Calculated properties

compound; space group; case; method; remark; result; lab value
CO2 (carbon dioxide); Pbcn, #60; pressure: 2 GPa; HSE06+D3; -; "lattice constant a 4.589 Å; lattice constant b 6.061 Å; lattice constant c 5.633 Å; density 1.866 g/cm³; mean distance to the nearest neighbour 1.161 Å; shortest distance from C to its first shell of neighbours 1.161 Å"; CO2 (solid, Pa-3) at ambient pressure: density 1.6 g/cm³ (solid CO2, low temperature)
La6IrO12; R-3, #148; biaxially strained by +1% in the (0001) plane; r2SCAN meta-GGA; -; "lattice constant a 10.40 Å; lattice constant c 9.842 Å; density 6.574 g/cm³; mean distance to the nearest neighbour 2.205 Å; shortest distance from La to its first shell of neighbours 2.342 Å; longest distance from La to its first shell of neighbours 2.784 Å"; -
Pd5ZnBi; P4/mmm, #123; biaxially strained by +1% in the (001) plane; r2SCAN meta-GGA; -; "lattice constant a 3.986 Å; lattice constant c 7.590 Å; density 11.10 g/cm³; mean distance to the nearest neighbour 2.737 Å; shortest distance from Zn to its first shell of neighbours 2.731 Å; longest distance from Zn to its first shell of neighbours 2.819 Å"; -
Sn2GeSe3; C2/m; Immm order; r2SCAN meta-GGA; -; "lattice constant a 7.211 Å; lattice constant b 12.51 Å; lattice constant c 4.151 Å; density 5.932 g/cm³; mean distance to the nearest neighbour 2.899 Å"; -
TiCl2; Fmm2; +1% biaxial strain in the (010) plane; HSE06+D3; -; "lattice constant a 3.254 Å; lattice constant b 12.77 Å; lattice constant c 5.624 Å; density 3.377 g/cm³; mean distance to the nearest neighbour 2.442 Å; shortest distance from Ti to its first shell of neighbours 2.442 Å"; unstrained TiCl2 (P-3m1): density 3.13 g/cm³ (298 K, printed as relative density)
V2MoGe6; C222; -; r2SCAN meta-GGA; -; "lattice constant a 4.805 Å; lattice constant b 8.323 Å; lattice constant c 6.593 Å; density 7.981 g/cm³; mean distance to the nearest neighbour 2.584 Å"; -
HfTaSnTe6; P3m1, #156; +1% [11-20] uniaxial strain; r2SCAN+D3(BJ); -; "lattice constant a 3.932 Å; lattice constant c 20.26 Å; density 7.564 g/cm³; mean distance to the nearest neighbour 2.868 Å; shortest distance from Te to its first shell of neighbours 2.831 Å; longest distance from Te to its first shell of neighbours 2.911 Å"; -
D019 Fe3Ga; P63/mmc; +3% biaxial strain in the (0001) plane; DFT (PBEsol); -; "lattice constant a 5.247 Å; lattice constant c 4.032 Å; density 8.197 g/cm³; mean distance to the nearest neighbour 2.500 Å; shortest distance from Ga to its first shell of neighbours 2.568 Å; longest distance from Ga to its first shell of neighbours 2.624 Å"; -
Sb4TeSe3Cl4; P3m1, #156; biaxially strained by -2.4% in the (0001) plane; HSE06+D3; -; "lattice constant a 7.942 Å; lattice constant c 6.437 Å; density 4.691 g/cm³; mean distance to the nearest neighbour 2.681 Å; shortest distance from Cl to its first shell of neighbours 2.605 Å; longest distance from Cl to its first shell of neighbours 3.055 Å"; -
La5ZnPb3; P63/mcm, #193; biaxially strained by -0.8% in the (0001) plane; r2SCAN meta-GGA; -; "lattice constant a 9.744 Å; lattice constant c 7.041 Å; density 7.924 g/cm³; mean distance to the nearest neighbour 3.267 Å; shortest distance from Pb to its first shell of neighbours 3.288 Å; longest distance from Pb to its first shell of neighbours 3.694 Å"; -
In3Al3As4P2; Cm; at 2 GPa; r2SCAN meta-GGA; -; "lattice constant a 15.13 Å; lattice constant b 4.066 Å; lattice constant c 9.721 Å; density 4.545 g/cm³; mean distance to the nearest neighbour 2.439 Å; shortest distance from In to its first shell of neighbours 2.516 Å"; -
N (elemental nitrogen); Immm, #71; -; HSE06+D3; -; "lattice constant a 3.658 Å; lattice constant b 4.667 Å; lattice constant c 4.999 Å; density 1.090 g/cm³; mean distance to the nearest neighbour 1.102 Å; shortest distance from N to its first shell of neighbours 1.102 Å"; N2 (solid): density 1026 kg/m³ (21 K)
RhPt8; I4/mmm, #139; -0.75% [001] uniaxial strain; r2SCAN meta-GGA; -; "lattice constant a 8.358 Å; lattice constant c 3.890 Å; density 20.33 g/cm³; mean distance to the nearest neighbour 2.758 Å; shortest distance from Pt to its first shell of neighbours 2.756 Å; longest distance from Pt to its first shell of neighbours 2.815 Å"; -
PtSCl2; P-1, #2; biaxially strained by -2.4% in the (100) plane; r2SCAN+rVV10; -; "lattice constant a 4.133 Å; lattice constant b 6.355 Å; lattice constant c 7.311 Å; density 5.533 g/cm³; mean distance to the nearest neighbour 2.193 Å; shortest distance from Cl to its first shell of neighbours 2.074 Å"; -
Hf3NbRh12; Im-3m; at 2 GPa; r2SCAN meta-GGA; -; "lattice constant a 7.782 Å; density 13.13 g/cm³; mean distance to the nearest neighbour 2.737 Å; shortest distance from Rh to its first shell of neighbours 2.733 Å; longest distance from Rh to its first shell of neighbours 2.770 Å; change in volume -0.786 %"; -
N-Nb2O5; C2/m; -3.6% biaxial strain in the (001) plane; HSE06 hybrid DFT; -; "lattice constant a 27.62 Å; lattice constant b 3.649 Å; lattice constant c 17.68 Å; density 4.779 g/cm³; mean distance to the nearest neighbour 1.826 Å; shortest distance from O to its first shell of neighbours 1.728 Å"; unstrained Nb2O5 (phase not stated): density 4.47 g/cm³ (given as specific gravity)
Pd2PtC2; C2, #5; biaxially strained by -1.5% in the (010) plane; r2SCAN meta-GGA; -; "lattice constant a 9.768 Å; lattice constant b 5.781 Å; lattice constant c 5.109 Å; density 11.54 g/cm³; mean distance to the nearest neighbour 2.034 Å; shortest distance from Pd to its first shell of neighbours 2.028 Å"; -
SrB2PbO6; R-3; -; r2SCAN meta-GGA; -; "lattice constant a 5.043 Å; lattice constant c 17.29 Å; density 5.397 g/cm³; mean distance to the nearest neighbour 1.573 Å"; -
In5GaP2As4; P4mm, #99; pressure: 1.5 GPa; r2SCAN meta-GGA; -; "lattice constant a 3.927 Å; lattice constant c 16.58 Å; density 6.531 g/cm³; mean distance to the nearest neighbour 2.690 Å; shortest distance from P to its first shell of neighbours 2.659 Å; longest distance from P to its first shell of neighbours 2.777 Å"; -
GeSi4C2; R3m, #160; biaxially strained by +1.5% in the (0001) plane; r2SCAN meta-GGA; -; "lattice constant a 3.432 Å; lattice constant c 60.52 Å; density 3.372 g/cm³; mean distance to the nearest neighbour 1.999 Å; shortest distance from Ge to its first shell of neighbours 2.077 Å; longest distance from Ge to its first shell of neighbours 2.428 Å"; -
BaBe2ZnB2O6F2; P-3; at 4 GPa; HSE06 hybrid DFT; -; "lattice constant a 4.572 Å; lattice constant c 7.540 Å; density 4.579 g/cm³; mean distance to the nearest neighbour 1.585 Å; shortest distance from Ba to its first shell of neighbours 2.677 Å; longest distance from Ba to its first shell of neighbours 2.964 Å"; BaBe2ZnB2O6F2 (P-3) at ambient pressure: a = 4.6, c = 7.704 Å (293 K, X-ray diffraction)
CrTe2 (chromium ditelluride); Pnnm, #58; biaxially strained by +1% in the (001) plane; DFT (PBEsol); not the ground state; "lattice constant a 5.591 Å; lattice constant b 6.580 Å; lattice constant c 3.814 Å; density 7.271 g/cm³; mean distance to the nearest neighbour 2.644 Å; shortest distance from Cr to its first shell of neighbours 2.644 Å"; -
BaCaMnCoO5; I4/mmm; +1% uniaxial strain along [001]; r2SCAN meta-GGA; -; "lattice constant a 5.476 Å; lattice constant c 14.92 Å; density 5.511 g/cm³; mean distance to the nearest neighbour 2.070 Å; shortest distance from O to its first shell of neighbours 1.911 Å; longest distance from O to its first shell of neighbours 1.997 Å"; -
RhSnTe; P21/c, #14; pressure: 1 GPa; HSE06 hybrid DFT; -; "lattice constant a 6.658 Å; lattice constant b 6.588 Å; lattice constant c 6.749 Å; density 8.827 g/cm³; mean distance to the nearest neighbour 2.610 Å; shortest distance from Rh to its first shell of neighbours 2.590 Å"; -
Cs2SiF6 (cesium silicofluoride); Fm-3m, #225; biaxially strained by +1% in the (111) plane; HSE06 hybrid DFT; -; "lattice constant a 9.039 Å; density 3.669 g/cm³; mean distance to the nearest neighbour 2.036 Å; shortest distance from Si to its first shell of neighbours 1.698 Å; longest distance from Si to its first shell of neighbours 1.698 Å; strain normal to the (111) plane -0.989 %"; unstrained Cs2SiF6 (K2PtCl6 type (J1_1), Fm-3m): a = 8.89 Å
Cu2B2S3Se; Pc, #7; -1.5% [100] uniaxial strain; r2SCAN meta-GGA; -; "lattice constant a 5.700 Å; lattice constant b 7.204 Å; lattice constant c 5.854 Å; density 4.599 g/cm³; mean distance to the nearest neighbour 2.029 Å; shortest distance from S to its first shell of neighbours 1.923 Å"; -
FeCuAl; P4/nmm, #129; parallel magnetic moments; DFT (PBEsol); -; "lattice constant a 2.917 Å; lattice constant c 8.426 Å; density 6.782 g/cm³; mean distance to the nearest neighbour 2.473 Å"; -
C6H10Br2HgN2S4; P-1, #2; pressure: 3 GPa; HSE06+D3; -; "lattice constant a 7.164 Å; lattice constant b 8.586 Å; lattice constant c 10.46 Å; density 3.273 g/cm³; mean distance to the nearest neighbour 1.339 Å; shortest distance from H to its first shell of neighbours 1.022 Å"; C6H10Br2HgN2S4 (P-1): a = 7.623, b = 8.951, c = 10.914 Å (293 K, X-ray diffraction, on the paper's own axes)
Ge5STe4; Imm2; -; r2SCAN meta-GGA; -; "lattice constant a 4.078 Å; lattice constant b 29.39 Å; lattice constant c 4.422 Å; density 5.675 g/cm³; mean distance to the nearest neighbour 2.726 Å"; -
MoN (molybdenum mononitride); P63/mmc, #194; -; r2SCAN meta-GGA; -; "lattice constant a 2.850 Å; lattice constant c 11.41 Å; density 9.103 g/cm³; mean distance to the nearest neighbour 2.159 Å; shortest distance from Mo to another atom 2.140 Å"; MoN (hexagonal): density 9.18 g/cm³ (theoretical (full) density)
indium(II) telluride-II; -; -2.4% [111] uniaxial strain; r2SCAN meta-GGA; -; "lattice constant a 6.218 Å; density 6.702 g/cm³; mean distance to the nearest neighbour 3.109 Å; shortest distance from In to its first shell of neighbours 3.109 Å; longest distance from In to its first shell of neighbours 3.109 Å; mean transverse strain 0.861 %"; "unstrained InTe (Fm-3m): a = 6.177 Å (298 K); unstrained InTe (I4/mcm): density 6.29 g/cm³ (298 K)"
In5N2As3; Imm2; -; r2SCAN meta-GGA; -; "lattice constant a 3.979 Å; lattice constant b 20.43 Å; lattice constant c 5.518 Å; density 6.122 g/cm³; mean distance to the nearest neighbour 2.351 Å"; -